First-principles data

According to LDA, Sc₅SiS₄ (I4/m, No. 87) has a density of electronic states g(E) within roughly 0.2 eV on either side of the Fermi level of 0.419 states/eV per atom.
At the r2SCAN-L level, Ga₄Pd₂CaSrSi₂ (C2, No. 5) shows a density of electronic states g(E) within roughly 0.2 eV on either side of the Fermi level of 0.283 states/eV per atom.
According to SCAN, NiVBaP₂ (I4̄m2, No. 119) (+1% biaxial strain in the (001) plane) has a density of electronic states g(E) within roughly 0.2 eV on either side of the Fermi level of 0.317 states/eV per atom, a spin polarization near the Fermi level of 57.50 % and a largest local magnetic moment (spin contribution) of 1.274 μ_B.
According to MGGAC, PdTa₃ (Cmmm, No. 65) (at 8 GPa) has a density of electronic states g(E) within roughly 0.2 eV on either side of the Fermi level of 0.913 states/eV per atom and a ⟨vF⟩ of 4.135 10⁵ m/s.
According to r2SCAN, NbK₂Br₂I₄ (I4/mmm, No. 139) has a density of electronic states g(E) within roughly 0.2 eV on either side of the Fermi level of 0.774 states/eV per atom.
According to LDA, bismuth monoiodide (F4̄3m, No. 216) has a density of electronic states g(E) within roughly 0.2 eV on either side of the Fermi level of 1.213 states/eV per atom, a ⟨vF⟩ of 3.899 10⁵ m/s and a total-energy difference E − E_C2/m of 957.8 meV/atom.
At the PBEsol level, Mo₃Ti₄ (Cm, No. 8) shows a density of electronic states g(E) within roughly 0.2 eV on either side of the Fermi level of 1.178 states/eV per atom.
According to LDA, tetracobalt nitride (Pm3̄m, No. 221) (at 12 GPa) has a density of electronic states g(E) within roughly 0.2 eV on either side of the Fermi level of 1.427 states/eV per atom, a spin polarization near the Fermi level of -69.12 % and a largest local magnetic moment (spin contribution) of 1.822 μ_B. As measured, Co4N (Pm-3m) has an ordered moment of 1.48 μB (film, for Co, 300 K, XMCD).
At the r2SCAN+D3(BJ)-ATM level, ε-SnAg₃ (Pmmn, No. 59) (+4.5% shear strain between [010] and [001]) shows a density of electronic states g(E) within roughly 0.2 eV on either side of the Fermi level of 0.264 states/eV per atom, a ΔE vs. the undeformed cell of 3.389 meV/atom and a τ_shear of 1.305 GPa.
At the HSE06 level, Ga₂ZnCu (Cmcm, No. 63) shows a density of electronic states g(E) within roughly 0.2 eV on either side of the Fermi level of 0.250 states/eV per atom.
According to rMS-RPBEl, NiFe (R3̄m, No. 166) has a density of electronic states g(E) within roughly 0.2 eV on either side of the Fermi level of 0.904 states/eV per atom, a ⟨vF⟩ of 3.635 10⁵ m/s, a spin polarization near the Fermi level of -66.21 % and a largest local magnetic moment (spin contribution) of 2.708 μ_B. In experiments on NiFe (alloy, Fm-3m), the ordered moment is 2.6 μB (for Fe, neutron diffuse scattering).
According to r2SCAN, TiNb3CN3 (P3m1) (-3.6% uniaxial strain along [11-20], other dimensions held) has a density of electronic states g(E) within roughly 0.2 eV on either side of the Fermi level of 0.389 states/eV per atom, a ΔE vs. the undeformed cell of 21.09 meV/atom and a uniaxial stress (tension positive) of -17.73 GPa.